{"compound": "MgCdZn2O4", "space_group": "P3m1", "method": "DFT-PBEsol", "CBM effective mass [m₀]": 0.16}
{"compound": "In3GaTe2Se2", "space_group": "Cm", "method": "DFT-HSE06", "calculated energy gap [eV]": 0.63}
{"compound": "PtSiCSn", "space_group": "R3m", "method": "rev-vdW-DF2", "electronic density of states near the Fermi level (within about 0.4 eV) [states/eV per atom]": 0.325}
{"compound": "YScN2", "space_group": "P4/mmm", "system": "C-for-N substitution (CN) (next to 4 Sc and 2 Y), 1 of 16 replaced", "method": "DFT-PBE", "remark": "doubtful: it includes the strain energy of another functional's geometry", "substitution energy [eV]": 3.47}
{"compound": "fluorite-type CoSi2", "system": "neutral interstitial Si (Si_{i}), 24-atom simulation cell, Co-rich chemical potentials", "method": "MACE-MPA-0 (machine-learned potential)", "formation enthalpy [eV]": 3.61}
{"compound": "1T''-NbTe2", "system": "In-for-Nb substitution (InNb) (site 1 of 2), 1 of 9 replaced", "method": "r2SCAN+D3(BJ)", "electronic density of states near the Fermi level (within about 0.4 eV) [states/eV per atom]": 0.451}
{"compound": "cubic CaRuO3", "space_group": "Pm-3m", "measured": "CaRuO3 (Pnma): volume 11.29 Å³/atom (diffraction)", "method": "MACE-MPA-0 (machine-learned potential)", "atomic volume [Å^3/atom]": 12.2}
{"compound": "Ti4AlGeC2", "space_group": "P-6m2", "system": "neutral antisite Al on the Ge sublattice (AlGe), -1.2% biaxial epitaxial strain on (0001) (ordered-phase indexing), 32-atom simulation cell", "method": "DFT-PBE", "electronic density of states near the Fermi level (within about 0.4 eV) [states/eV per atom]": 0.390}